DFT results

With DFT (PBEsol), we obtain for V5Pt (Cmmm) a Debye temperature (elastic) of 447.1 K.
With MACE-MPA-0 (machine-learned potential), we obtain for BaZrTe3 (Cmmm) a lowest q = 0 optical phonon frequency ν_opt (minus sign if imaginary) of -30.74 1/cm.
With optPBE-vdW, we obtain for CdSe (P6_222) a cell volume per atom of 26.8 Å³ per atom. When CdSe (P63mc) is measured, the volume is 28.05 Å³/atom (diffraction).
Calculations on YScCS (P-3m1) with DFT-LDA yield a density of states within about 0.2 eV of the Fermi energy of 0.084 states/eV per atom.
With DFT (r2SCAN), we obtain for Cs3SbF6 (R3) a maximum phonon frequency at Γ (simulation cell) of 469.9 1/cm.
Calculations on ordered Cd0.25Zn0.75Te0.25Se0.75 (Pm) with AM05 yield a calculated bandgap of 0.79 eV.
Calculations on TiSi2-type RuAl2 with DFT (PBEsol) (remark: without LO-TO splitting) yield a highest-frequency Γ mode without LO–TO splitting of 470 1/cm.
Calculations on AgGaGeO4 (I-4) with MACE-MPA-0 (machine-learned potential) yield a cell volume per atom of 15.5 Å³ per atom.
Calculations on Ti2PdB2 (Cmmm) with DFT (r2SCAN) yield a lowest q = 0 optical phonon frequency ν_opt (minus sign if imaginary) of 173.4 1/cm.
With r2SCAN+rVV10, we obtain for Ge3SbGaTe6 (R3m) a heat of formation of -0.09 eV per atom.
With DFT (PBEsol), we obtain for Tl2CdPbBr6 (R3) an elastic constant C33 of 23.92 GPa, an elastic constant C44 of 7.52 GPa, a ν (Hill average) of 0.395, a longitudinal wave speed cL in a polycrystal of 2.333 km/s, a polycrystalline shear wave velocity of 0.971 km/s and a Debye temperature (elastic) of 100.7 K.
Calculations on TlScCl2F4 (C2/m) with DFT (PBEsol) (remark: doubtful) yield a conduction-band effective mass of 0.98 m_0.